Computed values

Pd3 Sc2 Zr1 (P4/mmm, #123) / r2SCAN+SOC / density of states within about 0.2 eV of the Fermi energy 0.839 states/eV per atom
VSnS2Se2 (P-3m1) / hybrid DFT (HSE06) (remark: doubtful: it includes the strain energy of another functional's geometry) / E_form -0.61 eV/atom
N6 Zn1 (C2, #5), +3% uniaxial strain along [100], other dimensions held / DFT-PBEsol (remark: without LO-TO splitting) / highest-frequency Γ mode without LO–TO splitting 2218 cm-1
B33 NiTi (Cmcm, #63), -1.5% biaxial strain in the (001) plane, other dimensions held / hybrid DFT (HSE06) / computed bandgap energy 0.00 eV; vs measured: unstrained NiTi (austenite, Pm-3m): band gap = 0 eV (metallic, no gap)
Cs2Na3AgF6 (C2) / hybrid DFT (HSE06) / computed minimum direct band gap 4.734 eV
hexagonal trisodium phosphide / BLYP / volume per atom 24.4 Å³ per atom; vs measured: volume = 23.32 Å³/atom (165 K, diffraction)
Ag1 Co2 Ga2 (P-3m1, #164) / hybrid DFT (HSE06) (remark: doubtful) / incompressibility 89 GPa
Ca3 Hf1 N6 Zr2 (C2/m, #12) / PET-MAD-S 1.6 (machine-learned potential) / incompressibility 169 GPa